Crystal	Symmetry	Case	Method	Result	experiment
niobium chromium aluminum phosphide NbCr2AlP4	Pm, No. 6	at 6 GPa	PBE	lattice constant a 5.821 Å; cell length b 3.334 Å; lattice parameter c 6.216 Å; ρ 5.056 g cm⁻³; mean distance to the closest neighbouring atom 2.382 Å; avg. NN distance at the Al site (6 neighbors) 2.421 Å	-
Y2Ni3PCl	R3m	+1% uniaxial strain along [0001]	PBE	lattice constant a 5.309 Å; lattice parameter c 15.19 Å; ρ 5.647 g cm⁻³; mean distance to the closest neighbouring atom 2.394 Å; distance from yttrium to the closest atom in its first coordination shell 2.711 Å; distance from Y to its farthest first-shell neighbor 3.180 Å	-
SnO	Cmc21	at 6 GPa	PBE+D3(BJ)	lattice constant a 4.566 Å; cell length b 4.867 Å; lattice parameter c 11.12 Å; ρ 7.239 g cm⁻³; mean distance to the closest neighbouring atom 2.153 Å; distance from oxygen to the closest atom in its first coordination shell 2.152 Å	SnO (Cmc21): a = 5, b = 5.72, c = 11.12 Å (diffraction, on the paper's own axes); SnO (tP4, P4/nmm) at ambient pressure: density 6.45 g/cm³
β-InGaO3	-	at 5 GPa	PBE	lattice constant a 12.97 Å; cell length b 3.242 Å; lattice parameter c 6.031 Å; ρ 6.220 g cm⁻³; mean distance to the closest neighbouring atom 1.909 Å; distance from oxygen to the closest atom in its first coordination shell 1.836 Å	-